Computed values

Calculations on tetragonal La1 Mn2 Si2 [I4/mmm] (+3% biaxial strain in the (001) plane, other dimensions held) with revPBE yield a mean density of states in a window of roughly ±0.2 eV centred on E_F of 0.614 states/eV per atom, a spin polarisation of the electronic states near the Fermi level of -24.20 % and a largest atomic spin magnetic moment of 1.971 μ_B. Measurements on unstrained La1 Mn2 Si2 (I4/mmm) find an ordered moment of 2.4 μB (for Mn, 2 K, neutron diffraction).